DFT results

- AlAu2BSe4 (I-4, #82): HSE computed smallest direct gap 1.331 eV
- magnesium aluminate (MgAl2O4) (R3m, #160), -1.2% strain applied along the [11-20] axis: HSE computed smallest direct gap 6.685 eV, energy relative to the unstrained cell 1.256 meV/atom, uniaxial stress, positive in tension -3.594 GPa
- O6SrTeZr (P312, #149), pressurized to 9 GPa: GGA-PBEsol computed smallest direct gap 2.825 eV
- Al2AsP (Pmn21, #31): DD-r2SCANH computed smallest direct gap 2.536 eV
- La2Ni2O7 (Fd-3m, #227): HISS computed smallest direct gap 1.788 eV, hole mass (harmonic mean over directions) 0.795 m_e, shear modulus (Hill average) 98.34 GPa, Young's modulus (Hill average) 253.5 GPa, elastic constant C11 299.9 GPa, elastic constant C12 150.4 GPa
- InLaSe2 (R3m, #160): HSE computed smallest direct gap 2.273 eV
- orthorhombic cesium lead bromide (Pnma, #62), -1.6% strain applied along the [010] axis: rSCAN computed smallest direct gap 3.399 eV
- C2Li2N2SeTe (P3m1, #156): LAK computed smallest direct gap 3.227 eV
- AlGa7S8 (P3m1, #156): r2SCAN+D3(BJ) computed smallest direct gap 2.248 eV
- BaPbSeTe (R3m): vdW-DF-cx computed smallest direct gap 1.597 eV
- M-niobium pentoxide: r2SCAN0 computed smallest direct gap 4.295 eV; vs experimental value: Nb2O5 (orthorhombic T-phase, Pbam): band gap = 3.42 eV (powder, UV-vis spectroscopy)
- Hf2O8TiZr (C2/m, #12): GW (G0W0 from HSE06) computed smallest direct gap 4.641 eV
- AsBaNa (P-62m, #189): HSE computed smallest direct gap 1.390 eV, hole mass (harmonic mean over directions) 0.315 m_e
- CdMgSe6Zn4 (P3m1, #156): HSE computed smallest direct gap 1.992 eV, hole mass (harmonic mean over directions) 0.455 m_e
- MgSe5Te2Zn6 (R3m, #160), (0001) plane strained biaxially by +1.6%, remaining dimensions unchanged: HSE computed smallest direct gap 1.269 eV
- InO (Immm): HSE computed smallest direct gap 1.609 eV, shear modulus (Hill average) 28.79 GPa, Young's modulus (Hill average) 78.75 GPa, Poisson's ratio (Hill average) 0.367, longitudinal speed of sound in a polycrystal 4.800 km/s, transverse speed of sound in a polycrystal 2.197 km/s
- Ba3In2O6 (I4/mmm), -2.4% biaxial strain in the (001) plane, other dimensions held: SCAN0 computed smallest direct gap 4.033 eV, median energy of the optical transitions 10.90 eV
- 8H-silicon carbide, under biaxial strain of -2.4% in the (11-20) plane: HSE computed smallest direct gap 3.826 eV, hole mass (harmonic mean over directions) 0.552 m_e, energy relative to the unstrained cell 22.16 meV/atom, mean in-plane stress, positive in tension -14.70 GPa; vs experimental value: unstrained SiC (3C, F-43m): smallest direct gap = 6.0 eV (298 K); unstrained SiC (4H, P63mc): hole mass = 1 m_e (density-of-states)
- AlO8TlW2 (P-3m1, #164): EV93 computed smallest direct gap 4.977 eV
- yttrium scandate (YScO3) (Pnma, #62), +0.5% strain applied along the [100] axis: HSE computed smallest direct gap 6.292 eV, median energy of the optical transitions 10.24 eV
- HIrS2 (Pmn21, #31): evGW0@r2SCAN computed smallest direct gap 1.724 eV, median energy of the optical transitions 4.748 eV
- BiGaGeSe (P3m1, #156): HSE06+D3(BJ) computed smallest direct gap 0.658 eV, hole mass (harmonic mean over directions) 0.195 m_e
- C16H8N2 (P-1): HSE06+D3 computed smallest direct gap 2.262 eV
- cooperite (platinum(II) sulfide), under biaxial strain of +0.75% in the (001) plane: GGA-PBEsol computed smallest direct gap 0.538 eV; vs experimental value: PtS (tetragonal, B17, P42/mmc): band gap = 0.64 eV (polycrystal, thermal gap, p-type)
- Na2InAlSe4 (I-4): HSE computed smallest direct gap 3.002 eV
- α-selenium dioxide, pressurized to 4.5 GPa: PBEsol+D3(BJ) computed smallest direct gap 3.496 eV
- Sc3Ga2N5 (I-4m2): HSE computed smallest direct gap 3.221 eV
- wurtzite indium arsenide (P63mc, #186), +2% strain applied along the [0001] axis: HSE computed smallest direct gap 0.334 eV; vs experimental value: InAs (wurtzite, P63mc): band gap = 0.44 eV (nanostructure, 300 K, polarized photocurrent spectroscopy)
- Ag2BeHfS4 (I-42m, #121): r2SCAN0 computed smallest direct gap 3.985 eV
- AuCsO8S2 (P-1, #2): AK13 computed smallest direct gap 2.422 eV
- C10H5Cl2NO2 (P-1, #2), pressurized to 3 GPa: PBE0 computed smallest direct gap 4.357 eV
- LaGaO3 (Imma): r²SCAN computed smallest direct gap 4.282 eV; vs experimental value: LaGaO3 (orthorhombic perovskite, Pnma): band gap = 4.4 eV